Calculated properties

crystal; symmetry; case; experiment; method; calculated band gap [eV]
Zr₂O; -; thin (010)-oriented layer, ca. 8 Å thick, outermost zirconium exchanged for hafnium; -; DFT-LDA; 0.0
tetragonal IrCo (0 0 1) surface; No. 141; 9.3-Å-thick slab; -; r2SCAN meta-GGA; 0.0
FrK2CrO4; I-42m; (100) surface, 15.9 Å film; -; HSE06 hybrid DFT; 2.0
ZrBi; P4/nmm; (101) surface, 13.4 Å film; -; DFT-LDA; 0.0
hexagonal SrCuSb; No. 194; -; -; DFT (PBEsol); 0.0
monoclinic Co₂Pd₃Ni₄; No. 12; -; -; HSE06 hybrid DFT; 0.0
tetragonal HfFe₄Ge₆ (0 0 1) surface; No. 121; 8.6-Å-thick slab; -; HISS; 0.6
trigonal SrMgAu₂Ga₂ (101̄0) surface; No. 164; 7.7-Å-thick slab; -; HSE06 hybrid DFT; 0.0
monoclinic Ti₃Se₄ (1 1 0) surface; No. 12; 16.6-Å-thick slab; bulk Ti3Se4 (C2/m): band gap 0 eV (metallic, no gap); DFT (PBEsol); 0.0
Pd₆AuZn₂; -; thin (010)-oriented layer, thickness ≈ 11 Å, indexed as {001} in the underlying tetragonal cell, Pt substituted for the outermost Pd; -; HISS; 0.0
ZrTi₃S₄Se₄; -; nanosheet; -; HSE03; 0.2
La3Pd2NiSn3; P-62m; (10-10) surface, 6.6 Å film; -; HSE06 hybrid DFT; 0.0